trigonal Sr$_3$In$_3$Ge$_2$NbO$_{14}$ (space group P321) | DFT (PBEsol) | volume per atom: 14.6 Å^3/atom
1T-TiS2 (space group P-3m1), +2% uniaxial strain along [0001] | DFT-LDA | volume per atom: 17.6 Å^3/atom [experiment: unstrained TiS2 (P-3m1): volume 18.96 Å³/atom (diffraction)]
BiAs2GaSe2Te4 (space group Pm) | r2SCAN+rVV10 | volume per atom: 28.2 Å^3/atom
S (space group Pnnm), +3% biaxial strain in the (001) plane | rev-vdW-DF2 | volume per atom: 26.5 Å^3/atom [experiment: unstrained S (Pnnm): volume 26.05 Å³/atom (diffraction)]
monoclinic NaH$_2$I (space group P2$_1$/m) | r2SCAN+D3(BJ) | volume per atom: 23.1 Å^3/atom
tetragonal KSrSb (space group P4/nmm) | DFT-LDA | volume per atom: 40.4 Å^3/atom
WMoIr2Co4 (space group Amm2), +0.5% biaxial strain in the (001) plane | MACE-MPA-0 (machine-learned potential) | volume per atom: 12.8 Å^3/atom
Au2Ag2Sn3 (space group Amm2) | DFT (PBEsol) | volume per atom: 21.3 Å^3/atom
UPd2Si2 (uranium palladium silicide) (space group I4/mmm) | r2SCAN meta-GGA | volume per atom: 17.2 Å^3/atom [experiment: volume 17.67 Å³/atom (diffraction)]
ZrFeGa5 (space group P4/mmm) | SOGGA | volume per atom: 15.5 Å^3/atom
tetragonal Nb$_5$S$_2$ (space group I4/mmm) | r2SCAN+D3(BJ) | volume per atom: 16.9 Å^3/atom
tetragonal DyPtSb (space group I$\bar{4}$m2), at 3 GPa | MACE-MPA-0 (machine-learned potential) | volume per atom: 23.2 Å^3/atom
tetragonal Mg$_5$RhCu (space group P4/mmm) | DFT (PBEsol) | volume per atom: 18.7 Å^3/atom
A15 Mo$_3$Pt (space group Pm$\bar{3}$n), at 20 GPa | EAM (force field) | volume per atom: 15.0 Å^3/atom [experiment: Mo3Pt (Pm-3n) at ambient pressure: volume 15.50 Å³/atom (diffraction)]
tetragonal LiCd$_2$GaS$_4$ (space group I$\bar{4}$), +1.5% biaxial strain in the (001) plane | CHGNet 0.3.0 (machine-learned potential) | volume per atom: 23.4 Å^3/atom
tetragonal Pd$_5$AuP (space group P4/mmm) | WC | volume per atom: 15.1 Å^3/atom